First-principles data

formula & space group & case & functional & result & expt. \\
\hline
AuCuSn$_2$ & P$\bar{3}$m1 & +3% strain along [0001], no Poisson relaxation & PBEsol & density of states within about 0.2 eV of the Fermi level 0.338 states/eV per atom; mean Fermi velocity 11.03 10⁵ m/s; uniaxial stress, positive in tension 4.511 GPa & - \\
LaBiAl$_2$O$_6$ & I$\bar{4}$2m & biaxial ε$_∥$ = +2.4%, (001) plane & r2SCAN & computed band gap 2.97 eV & - \\
CaAu$_2$Si$_2$ & I4/mmm & under an applied pressure of 6 GPa & LDA & volume 17.3 Å³/atom & CaAu2Si2 (I4/mmm) at ambient pressure: volume 18.70 Å³/atom (diffraction) \\
NbTi3Si3Ge & Pm & - & PBEsol & lattice constant a 4.402 Å; lattice constant b 3.581 Å; lattice constant c 7.530 Å; density 5.503 g/cm³; mean distance to the nearest neighbour 2.577 Å; β of the conventional cell 90.79 ° & - \\